Calculated properties

[PBE] SrP2O3N2 [Pmc2_1]: density = 3.22 g/cc, decomposition energy ΔEd (compound minus competing phases) = 54 meV atom⁻¹, atomization energy per atom = 5.33 eV per atom
[r2SCAN] NbBC [Cmcm]: formation energy from the elements = -0.36 eV per atom
[r2SCAN+U] CrIr2O6 [P42/mnm]: density = 9.49 g/cc, DOS at EF = 0.236 per eV per atom
[r2SCAN+rVV10] Ta12Re4PdSe2 [I4/mmm], no spin: density = 16.02 g/cc, atomization energy per atom = 7.84 eV per atom, DOS at EF = 0.714 per eV per atom
[r2SCAN] GdAu6Cd [Fm-3m]: calculated band-gap energy = 0.00 eV
[r2SCAN] Na2CrMoS4 [R-3m]: highest magnetic moment on any atom = 2.87 μ_B, μ_0M_s = 0.47 T
[HSE06] Sb2O3 [C2/c]: calculated direct gap Eg^dir = 3.46 eV [expt.: Sb2O3 (Pccn): optical gap = 3.32 eV (taking the transition as direct, at an unstated temperature, by diffuse reflectance, on a powder)]
[HSE06] chalcopyrite silver aluminum selenide: calculated direct gap Eg^dir = 2.31 eV [expt.: band gap = 2.55 eV (chalcopyrite)]
[r2SCAN+U+rVV10] V2Br5Cl [Cm]: density = 4.12 g/cc, decomposition energy ΔEd (compound minus competing phases) = 3 meV atom⁻¹
[r2SCAN] GdIr3Be2 [P6/mmm]: shear modulus G = 82 GPa, Young's modulus (Y) = 215 GPa
[PBE] W7Co6 [R-3m]: formation energy from the elements = -0.05 eV per atom
[PBE] MoNiAs [P-62m]: magnetic moment = 0.00 μ_B/atom